As measured, unstrained Li (Im-3m) has a plasma energy of 6.4 eV (by fitting optical data) and a plasma energy of 6.4 eV (Drude fit to optical data). We ran r²SCAN on Li (Im-3m) (biaxially strained by -2.25% in the (111) plane) and found that its density of electronic states g(E) within roughly 0.2 eV on either side of the Fermi level is 0.438 states/eV per atom, its mean magnitude of the group velocity on the Fermi surface is 9.215 10⁵ m/s, its orientationally averaged unscreened plasma frequency is 7.033 eV, its ωp (basal plane) is 7.075 eV, its bare c-axis plasma frequency ωp,c is 6.947 eV and its mean ρ0 × λ over crystal directions is 9.448 10⁻¹⁶ Ω m².